[rev-vdW-DF2] rhombohedral Hf2Nb2TiC5 in R3m, neutral V_Hf center (site 2 of 2), 40 atoms/cell: electronic density of states near the Fermi level (within about 0.4 eV) = 0.248 states/eV per atom
[GGA-PBEsol] Hf3Rh2NiInAl2 in Cm, neutral Al-on-Rh antisite, 27-atom cell: electronic density of states near the Fermi level (within about 0.4 eV) = 0.415 states/eV per atom
[r2SCAN+D3(BJ)] Pd2TeSeI4 in Pm: electronic density of states near the Fermi level (within about 0.4 eV) = 0.231 states/eV per atom, excess enthalpy over a mechanical mixture of P21/m PdTeI2 and P21/m PdSeI2 = 6.543 meV atom⁻¹
[r²SCAN] NbS2, nanosheet: electronic density of states near the Fermi level (within about 0.4 eV) = 0.479 states/eV per atom
[HSEsol] Sc3Pd2Zn7 in C2/m: electronic density of states near the Fermi level (within about 0.4 eV) = 0.531 states/eV per atom
[r2SCAN+D3(BJ)] monoclinic Sc2In4TeS7 in Pm: electronic density of states near the Fermi level (within about 0.4 eV) = 0.413 states/eV per atom, excess enthalpy over a mechanical mixture of R-3m ScIn2Te4 and R-3m ScIn2S4 = 0.417 meV atom⁻¹
[GGA-PBEsol] hexagonal UReB3 in P63/mmc: electronic density of states near the Fermi level (within about 0.4 eV) = 0.743 states/eV per atom
[AM05] tetragonal Au5Ag in P4/mmm, Pt_Ag center, 1 out of 4: electronic density of states near the Fermi level (within about 0.4 eV) = 0.308 states/eV per atom
[vdW-DF2] triclinic BaBiO3 in P-1, Te_Bi center (site 2 of 2), 1 out of 6: electronic density of states near the Fermi level (within about 0.4 eV) = 0.101 states/eV per atom
[GGA-PBEsol] tetragonal Ta3B2 in P4/mbm, Se_B center, 1 out of 12: electronic density of states near the Fermi level (within about 0.4 eV) = 0.252 states/eV per atom
[GGA-PBEsol] MgV2O4 in Imma, S substituting for O (next to 2 Mg and 2 V), 1 in 16: electronic density of states near the Fermi level (within about 0.4 eV) = 0.464 states/eV per atom, degree of spin polarisation around EF = 86.35 %, cell spin magnetic moment = 16 Bohr magnetons, maximum local spin moment = 1.793 Bohr magnetons
[r²SCAN] Zr4NbCN4 in R-3m, neutral Nb-on-Zr antisite (next to 3 C and 3 N), 30-atom cell: electronic density of states near the Fermi level (within about 0.4 eV) = 0.322 states/eV per atom
[HSE] cubic Rb2OsF6 in Fm-3m, neutral V_Os center, 36 atoms/cell: electronic density of states near the Fermi level (within about 0.4 eV) = 0.152 states/eV per atom, degree of spin polarisation around EF = 100 %, cell spin magnetic moment = 8 Bohr magnetons, maximum local spin moment = 1.732 Bohr magnetons
[GGA-PBEsol] HfTi4C2N3 in C2/m, neutral N-on-C antisite, 30-atom cell: electronic density of states near the Fermi level (within about 0.4 eV) = 0.340 states/eV per atom
[GGA-PBEsol] tetragonal SrMg5Y4 in P4/mmm, La_Y center (next to 8 Mg and 6 Y), 1 out of 16: electronic density of states near the Fermi level (within about 0.4 eV) = 1.005 states/eV per atom
[rev-vdW-DF2] PtSeTe in P-3m1: electronic density of states near the Fermi level (within about 0.4 eV) = 0.367 states/eV per atom
[HSE] hexagonal PtPd in P-6m2, neutral Pd_Pt center, 36 atoms/cell: electronic density of states near the Fermi level (within about 0.4 eV) = 1.223 states/eV per atom
[HSE] tetragonal Ti2ZnSb3 in P-4m2, In_Zn center, 1 out of 4: electronic density of states near the Fermi level (within about 0.4 eV) = 0.464 states/eV per atom
[GGA-PBEsol] orthorhombic MoPt2SiGe2 in Pmc21: electronic density of states near the Fermi level (within about 0.4 eV) = 0.242 states/eV per atom, VRH shear modulus G = 86.22 GPa, VRH Young's modulus = 225.1 GPa, Poisson's ratio νH in the Hill approximation = 0.305, longitudinal wave velocity of the polycrystalline aggregate = 5.085 km s⁻¹, transverse acoustic velocity vT in polycrystalline form = 2.691 km s⁻¹
[HSE] tetragonal Mg9In2Al in P4/mmm, neutral N_i center, 48 atoms/cell: electronic density of states near the Fermi level (within about 0.4 eV) = 0.355 states/eV per atom
[GGA-PBEsol] tetragonal Sc2Sn3Bi in I41/amd (remark: doubtful: it relaxed to a cell whose proportions differ from the given one's by over 8%): electronic density of states near the Fermi level (within about 0.4 eV) = 0.487 states/eV per atom
[GGA-PBEsol] Mg2RhCoSb2 in C2/c, Sn substituting for Sb, 1 in 8: electronic density of states near the Fermi level (within about 0.4 eV) = 0.578 states/eV per atom, degree of spin polarisation around EF = -1.09 %, cell spin magnetic moment = 3.373 Bohr magnetons, maximum local spin moment = 0.805 Bohr magnetons
[r²SCAN] δ-WN in P-6m2, As_W center, 1 out of 18: electronic density of states near the Fermi level (within about 0.4 eV) = 0.471 states/eV per atom
[mBEEF] monoclinic Nb3VW3 in Cm: electronic density of states near the Fermi level (within about 0.4 eV) = 0.826 states/eV per atom
[BEEF-vdW] CsCl-type RhAl: electronic density of states near the Fermi level (within about 0.4 eV) = 0.367 states/eV per atom
[OFR2] hexagonal Nb2Mo3N5 in P-6m2, C_N center (site 3 of 3), 1 out of 20: electronic density of states near the Fermi level (within about 0.4 eV) = 0.431 states/eV per atom
[r²SCAN] Ir3Si2 in P-3m1, Mn substituting for Ir (11-fold site), 1 in 18: electronic density of states near the Fermi level (within about 0.4 eV) = 0.189 states/eV per atom, degree of spin polarisation around EF = -2.64 %, cell spin magnetic moment = 3.037 Bohr magnetons, maximum local spin moment = 3.291 Bohr magnetons
[HSE] YTe2 in P4/nmm (remark: doubtful): electronic density of states near the Fermi level (within about 0.4 eV) = 0.113 states/eV per atom
[AM05] Co4N in Pm-3m: electronic density of states near the Fermi level (within about 0.4 eV) = 1.259 states/eV per atom, degree of spin polarisation around EF = -72.23 %, maximum local spin moment = 1.908 Bohr magnetons [measured: Co4N (Pm-3m): ordered moment 1.43 μB (film, for Co, 300 K, XMCD)]
[PBEsol+U] cubic USi3 in Pm-3m, Y_U center, 1 out of 8: electronic density of states near the Fermi level (within about 0.4 eV) = 0.803 states/eV per atom
[r²SCAN] Co6Al5CdSi3 in P31m, middle pair: electronic density of states near the Fermi level (within about 0.4 eV) = 0.602 states/eV per atom
[GGA-PBEsol] monoclinic ordered Hf2.5Zr0.5O in C2: electronic density of states near the Fermi level (within about 0.4 eV) = 0.578 states/eV per atom, excess enthalpy over a mechanical mixture of P6322 Zr3O and P6322 Hf3O = 0.224 meV atom⁻¹